Simulation summary

orthorhombic TiSi3C4 in Pmm2, biaxially strained by +1% in the (001) plane, cell otherwise fixed; r²SCAN (remark: without LO-TO splitting); highest phonon wavenumber at q = 0 (without LO–TO splitting) 829 cm⁻¹
orthorhombic InGa3PSb2As in Pmm2; HSE06 (remark: without LO-TO splitting); highest phonon wavenumber at q = 0 (without LO–TO splitting) 318 cm⁻¹
trigonal Cd2ZnTe3 in P3m1, (0001) in-plane biaxial strain of -0.5%; PBEsol (remark: without LO-TO splitting); highest phonon wavenumber at q = 0 (without LO–TO splitting) 181 cm⁻¹
TaAu5 in P-62m; EAM (force field) (remark: without LO-TO splitting); highest phonon wavenumber at q = 0 (without LO–TO splitting) 117 cm⁻¹
L10 NbIr; vdW-DF3-opt1 (remark: without LO-TO splitting); highest phonon wavenumber at q = 0 (without LO–TO splitting) 205 cm⁻¹
monoclinic Ge2BiSbSe5 in Cm; PET-OMat-S (machine-learned potential) (remark: without LO-TO splitting); highest phonon wavenumber at q = 0 (without LO–TO splitting) 199 cm⁻¹
trigonal TaWSe2Te2 in P3m1, (0001) in-plane biaxial strain of -0.5%; rVV10 (remark: without LO-TO splitting); highest phonon wavenumber at q = 0 (without LO–TO splitting) 257 cm⁻¹
SrMnCoP2 in I-4m2, on the lattice of SrMnIrP2; r²SCAN (remark: without LO-TO splitting); highest phonon wavenumber at q = 0 (without LO–TO splitting) 377 cm⁻¹
thortveitite-type scandium digermanate, (100) in-plane biaxial strain of -0.75%; r²SCAN (remark: without LO-TO splitting); highest phonon wavenumber at q = 0 (without LO–TO splitting) 1035 cm⁻¹
tetragonal MgHg2Zn2S5 in I-4m2; PBEsol (remark: without LO-TO splitting); highest phonon wavenumber at q = 0 (without LO–TO splitting) 376 cm⁻¹
trigonal CdTiTeO6 in P312; r²SCAN (remark: without LO-TO splitting); highest phonon wavenumber at q = 0 (without LO–TO splitting) 692 cm⁻¹
tetragonal MgLa2Y in P4mm, (001) in-plane biaxial strain of -1.6%; MACE-MPA-0 (machine-learned potential) (remark: without LO-TO splitting); highest phonon wavenumber at q = 0 (without LO–TO splitting) 191 cm⁻¹
orthorhombic V5Au in Cmmm; PET-MAD-S 1.6 (machine-learned potential) (remark: without LO-TO splitting); highest phonon wavenumber at q = 0 (without LO–TO splitting) 289 cm⁻¹
rhombohedral Sc4Au3In in R-3m, (10-10) in-plane biaxial strain of -1%; PET-OMat-S (machine-learned potential) (remark: without LO-TO splitting); highest phonon wavenumber at q = 0 (without LO–TO splitting) 210 cm⁻¹
tetragonal MgTiZn in P4/nmm; PBEsol (remark: without LO-TO splitting); highest phonon wavenumber at q = 0 (without LO–TO splitting) 267 cm⁻¹
trigonal HfWGaC in P-3m1; PET-OMAD-S (machine-learned potential) (remark: without LO-TO splitting); highest phonon wavenumber at q = 0 (without LO–TO splitting) 641 cm⁻¹
orthorhombic Gd2Co2Si5Ge in Amm2; PET-OMat-S (machine-learned potential) (remark: without LO-TO splitting); highest phonon wavenumber at q = 0 (without LO–TO splitting) 402 cm⁻¹
tetragonal BaNa2La in P4/mmm; PET-OMAD-S (machine-learned potential) (remark: without LO-TO splitting); highest phonon wavenumber at q = 0 (without LO–TO splitting) 131 cm⁻¹
Ruddlesden-Popper K3Zn2F7, (100) in-plane biaxial strain of +1.6%; PBEsol (remark: without LO-TO splitting); highest phonon wavenumber at q = 0 (without LO–TO splitting) 432 cm⁻¹
V5Sn in Cmmm; PBEsol (remark: without LO-TO splitting); highest phonon wavenumber at q = 0 (without LO–TO splitting) 336 cm⁻¹
tetragonal Li2HgTe2 in I4/mmm; PBEsol (remark: without LO-TO splitting); highest phonon wavenumber at q = 0 (without LO–TO splitting) 207 cm⁻¹
cubic carbon in Fd-3m, +3.38% [001]/[110] shear strain; GFN1-xTB (tight binding) (remark: without LO-TO splitting); highest phonon wavenumber at q = 0 (without LO–TO splitting) 1354 cm⁻¹; vs measured: unstrained C (diamond, Fd-3m): highest zone-centre phonon 1332 cm⁻¹ (single crystal, Raman)
tetragonal NbRu2Ni in P4/mmm; AM05 (remark: without LO-TO splitting); highest phonon wavenumber at q = 0 (without LO–TO splitting) 235 cm⁻¹
K2CdSnS4 in I-4, at 0.5 GPa; r²SCAN (remark: without LO-TO splitting); highest phonon wavenumber at q = 0 (without LO–TO splitting) 357 cm⁻¹
hexagonal BaPdO3 in P63mc, uniaxial strain ∥ [11-20]: +2.4%; PBEsol (remark: without LO-TO splitting); highest phonon wavenumber at q = 0 (without LO–TO splitting) 599 cm⁻¹
ScReNi4 in F-43m; r²SCAN (remark: without LO-TO splitting); highest phonon wavenumber at q = 0 (without LO–TO splitting) 384 cm⁻¹
monoclinic CoGeSTe in Cm, fixed SnGeSTe cell; PBEsol (remark: without LO-TO splitting); highest phonon wavenumber at q = 0 (without LO–TO splitting) 286 cm⁻¹
CdZrNi2 in P4/mmm; PBEsol (remark: without LO-TO splitting); highest phonon wavenumber at q = 0 (without LO–TO splitting) 219 cm⁻¹
rhombohedral trinickel boride in R-3c; PBEsol (remark: without LO-TO splitting); highest phonon wavenumber at q = 0 (without LO–TO splitting) 695 cm⁻¹
tetragonal yttrium vanadate in I41/amd, uniaxial strain ∥ [001]: +0.5%; PBEsol (remark: without LO-TO splitting); highest phonon wavenumber at q = 0 (without LO–TO splitting) 900 cm⁻¹; vs measured: unstrained YVO4 (I41/amd): highest zone-centre phonon 891 cm⁻¹ (powder, FT-Raman)
B19 WIr, (100) in-plane biaxial strain of -1.5%; PET-OMat-S (machine-learned potential) (remark: without LO-TO splitting); highest phonon wavenumber at q = 0 (without LO–TO splitting) 193 cm⁻¹
tetragonal Sr2PtAgN in P4/mmm; PET-OMAD-S (machine-learned potential) (remark: without LO-TO splitting); highest phonon wavenumber at q = 0 (without LO–TO splitting) 723 cm⁻¹